1. Ta5CN4 in R-3m, No. 166, pressurized to 3 GPa: SevenNet-l3i5 (machine-learned potential) volume per atom 10.8 Å³/atom
2. GaSnC2 in R-3m, No. 166, pressurized to 7.5 GPa: r²SCAN volume per atom 11.4 Å³/atom
3. ordered Mg0.5Zn0.5O in I-42d, No. 122, biaxially strained by -1% in the (100) plane: MACE-MPA-0 (machine-learned potential) volume per atom 12.2 Å³/atom
4. orthorhombic CsPbBr3: r²SCAN volume per atom 38.5 Å³/atom [experiment: volume = 39.83 Å³/atom (diffraction)]